Computed values

When α-K2Hg3Sn2S8 is calculated with r²SCAN+rVV10, the atomic volume is 27 Å³ per atom. When K2Hg3Sn2S8 (Aea2) is measured, the volume is 27.20 Å³/atom (293 K, diffraction).
We ran PET-OMATPES (a learned potential that was trained on r²SCAN), at its own relaxed structure and not DFT's on YFe3 (R-3m) and found that its atomic volume is 16 Å³ per atom.
When Cs2Sb (Pnma) is calculated with r²SCAN+D4, the cell parameter a is 16.286 Å, the lattice constant b is 6.418 Å and the lattice constant c is 11.191 Å. As measured, it has a = 15.985, b = 6.319, c = 10.995 Å (diffraction, on the paper's own axes).
When CoGa2O4 (Imma) is calculated with B3LYP, the E_f is -1.9 eV atom⁻¹.
When alpha-BiB3O6 is calculated with r²SCAN+D4, the E_f is -2.3 eV atom⁻¹.
We ran DD-RSH-CAM with spin-orbit coupling on Ba4B11O20F (Cmc21) (on the r2SCAN structure) and found that its theoretical band gap E_g is 9.1 eV.
When LiBaB9O15 (R-3c) is calculated with r²SCANh, the atomic volume is 11 Å³ per atom. In experiments on it, the volume is 11.43 Å³/atom (diffraction).
We ran vdW-DF2 on Zn2Mo3O8 (P6_3mc) and found that its theoretical band gap E_g is 1.6 eV. Measurements on Zn2Mo3O8 (P63mc) find a band gap of 1.55 eV (single crystal, photoelectrochemical photocurrent spectrum).
We ran hybrid DFT (HSE06) on scheelite-type LiGdF4 (remark: of the electrons alone, at long wavelengths) and found that its index of refraction is 1.49 and its Δn is 0.0338.
We ran OFR2 on fluorite-type CoSi2 (Fm-3m) and found that its atomic volume is 13 Å³ per atom. In experiments on CoSi2 (Fm-3m), the volume is 12.87 Å³/atom (diffraction).
We ran PBE+D3 on Cu3N (Pm-3m) and found that its cell parameter a is 3.782 Å. Experiment gives Cu3N (Pm-3m) a = 3.813 Å (anti-ReO3 type).
When alpha-Fe2O3 is calculated with BEEF-vdW, the E_f is -1.3 eV atom⁻¹. As measured, it has a formation enthalpy of -825.5 kJ/mol, or -1.711 eV/atom (298 K).
We ran PBE+D3 on orthorhombic Sb2Se3 (Pnma) and found that its electronic dielectric constant is 21.5. Measurements on Sb2Se3 (Pnma) find an electronic permittivity of 13.7 (Sb2S3 type, single crystal, in the basal plane, 300 K, infrared reflectivity).
When AgAlTe2 (I-42d) (at the r2SCAN+rVV10 geometry) is calculated with G₀W₀@HSE06, the theoretical lowest direct bandgap is 2.49 eV. In experiments on it, the band gap is 2.2 eV (chalcopyrite).
We ran B3LYP on Heusler Ni2MnSn and found that its spin moment per Ni atom is 0.15 μ_B and its spin moment per Mn atom is 4.07 μ_B.
When Li2WO3(TeO3) (P2_1/c) (based on the r2SCAN crystal structure) is calculated with G₀W₀@PBE, the theoretical lowest direct bandgap is 5.57 eV.